| formula | symmetry | case | theory | remark | result | expt. |
|---|---|---|---|---|---|---|
| trigonal HfZr2N3 | P-3m1 | - | DFT (PBEsol) | - | density of states within about 0.4 eV of the Fermi energy 0.298 states/eV per atom | - |
| NaMg14Ta | P-6m2 | - | LDA (VWN) | - | density of states within about 0.4 eV of the Fermi energy 0.530 states/eV per atom | - |
| orthorhombic Mg2Cu | Fddd | uniaxially strained by +2% along [010], zero transverse strain | r2SCAN meta-GGA | - | density of states within about 0.4 eV of the Fermi energy 0.322 states/eV per atom; energy difference ΔE with respect to the unstrained lattice 2.305 meV atom⁻¹; uniaxial tensile stress (negative in compression) 2.229 GPa | - |
| Pt4AlTlP3I3 | P3m1 | -4.5% uniaxial strain along [0001] | r2SCAN meta-GGA | - | density of states within about 0.4 eV of the Fermi energy 0.382 states/eV per atom | - |
| monoclinic TiNbN2 | C2/m | - | DFT (PBEsol) | - | density of states within about 0.4 eV of the Fermi energy 0.426 states/eV per atom | - |
| orthorhombic YZr2Ni3Al3 | Imm2 | - | DFT-LDA | - | density of states within about 0.4 eV of the Fermi energy 0.590 states/eV per atom | - |
| Mg14ZnSb | P-6m2 | - | r2SCAN meta-GGA | - | density of states within about 0.4 eV of the Fermi energy 0.363 states/eV per atom | - |
| monoclinic Hf2Zr5CN6 | Cm | +2.4% biaxial strain in (001), no Poisson relaxation | DFT (PBEsol) | - | density of states within about 0.4 eV of the Fermi energy 0.308 states/eV per atom; energy difference ΔE with respect to the unstrained lattice 24.98 meV atom⁻¹; mean in-plane stress (negative in compression) 13.57 GPa | - |
| trigonal TiNb3Al2C2 | P-3m1 | +2% biaxial strain in (0001), no Poisson relaxation | optB88-vdW | - | density of states within about 0.4 eV of the Fermi energy 0.413 states/eV per atom | - |
| orthorhombic AuCu9In2 | Cmmm | pressurized to 6 GPa | DFT (PBE) | - | density of states within about 0.4 eV of the Fermi energy 0.302 states/eV per atom | - |
| Nb4C3Hf | P63/mmc | - | DFT (PBEsol) | - | density of states within about 0.4 eV of the Fermi energy 0.567 states/eV per atom | - |
| half-Heusler LuPtBi | - | - | optB86b-vdW | - | density of states within about 0.4 eV of the Fermi energy 0.091 states/eV per atom | - |
| orthorhombic PdIrSi2 | Pmm2 | - | DFT (PBE) | - | density of states within about 0.4 eV of the Fermi energy 0.293 states/eV per atom | - |
| tetragonal FeGa2Se4 | I-42m | - | DFT (PBEsol) | - | density of states within about 0.4 eV of the Fermi energy 0.358 states/eV per atom; maximum local spin moment 3.057 μ_B | - |
| trigonal ordered PtSe1.25Te0.75 | P3m1 | - | DFT-LDA | - | density of states within about 0.4 eV of the Fermi energy 0.332 states/eV per atom | - |
| FeGa4 | Im-3m | - | r2SCAN meta-GGA | doubtful | density of states within about 0.4 eV of the Fermi energy 0.667 states/eV per atom | - |
| cubic V4GaS8 | F-43m | - | DFT (PBEsol) | - | density of states within about 0.4 eV of the Fermi energy 0.513 states/eV per atom; degree of spin polarisation around EF 5.28 %; maximum local spin moment 1.069 μ_B | V4GaS8 (R3m): ordered moment 0.3 μB (for V, the larger of two sites' moments, at 1.5 K, by neutron diffraction, on a powder) |
| SbB7N8 | Amm2 | - | rev-vdW-DF2 | doubtful | density of states within about 0.4 eV of the Fermi energy 0.185 states/eV per atom | - |
| ThTiB4 | Cmmm | on the lattice of ThVB4 | BLYP | - | density of states within about 0.4 eV of the Fermi energy 0.336 states/eV per atom | - |
| tetragonal MoTi3Nb2N6 | P4/mmm | - | rev-vdW-DF2 | - | density of states within about 0.4 eV of the Fermi energy 0.527 states/eV per atom | - |
| monoclinic HgBi2 | P21/c | lattice fixed to that of RhBi2 | revPBE | - | density of states within about 0.4 eV of the Fermi energy 0.488 states/eV per atom | - |
| TiSe2 | Pa-3 | at 2 GPa | optB88-vdW | - | density of states within about 0.4 eV of the Fermi energy 0.762 states/eV per atom; ΔH relative to the 1T polytype 295.6 meV atom⁻¹ | - |
| monoclinic Zr2TiSnTe8 | P2/m | uniaxially strained by +3% along [100], zero transverse strain | PBE+D3(BJ) | - | density of states within about 0.4 eV of the Fermi energy 0.426 states/eV per atom; energy difference ΔE with respect to the unstrained lattice 2.900 meV atom⁻¹; uniaxial tensile stress (negative in compression) 1.272 GPa | - |
| orthorhombic Fe2PtPd | Pmmm | - | WC | - | density of states within about 0.4 eV of the Fermi energy 0.777 states/eV per atom; degree of spin polarisation around EF -50.10 %; maximum local spin moment 2.990 μ_B | - |
| Ta2Zr3MoC6 | P3m1 | - | DFT (PBEsol) | - | density of states within about 0.4 eV of the Fermi energy 0.306 states/eV per atom | - |
| trigonal TaSi5C6 | P3m1 | +2% equibiaxial strain in (0001) | DFT (PBE) | - | density of states within about 0.4 eV of the Fermi energy 0.171 states/eV per atom; mean in-plane stress (negative in compression) 9.604 GPa | - |
| monoclinic Pd7Se2 | P21/c | -3.6% biaxial strain in (010), no Poisson relaxation | DFT (PBEsol) | - | density of states within about 0.4 eV of the Fermi energy 0.509 states/eV per atom; energy difference ΔE with respect to the unstrained lattice 48.67 meV atom⁻¹; mean in-plane stress (negative in compression) -15.63 GPa | - |
| orthorhombic dinickel silicide | Pnma | +3% equibiaxial strain in (001) | DFT (PBEsol) | - | density of states within about 0.4 eV of the Fermi energy 0.425 states/eV per atom; energy difference ΔE with respect to the unstrained lattice 18.16 meV atom⁻¹; mean in-plane stress (negative in compression) 8.819 GPa | - |
| orthorhombic ordered Pd2Ge0.75Si0.25 | Pmm2 | - | r2SCAN meta-GGA | - | density of states within about 0.4 eV of the Fermi energy 0.428 states/eV per atom | - |
| KW3O9 | P6mm | - | DFT-LDA | - | density of states within about 0.4 eV of the Fermi energy 0.130 states/eV per atom | - |
| cubic iron | Fm-3m | FM ordering | r2SCAN+rVV10 | - | density of states within about 0.4 eV of the Fermi energy 0.864 states/eV per atom; degree of spin polarisation around EF -69.78 % | - |
| Bi | Fmmm | - | SCAN | - | density of states within about 0.4 eV of the Fermi energy 0.556 states/eV per atom | - |